Computed values

Experimentally, Sb2S3 (Pnma) has a bulk modulus of 26.9 GPa (pressure-volume equation of state). At the LDA level, Sb2S3 in R-3m shows a bulk modulus of 49 GPa.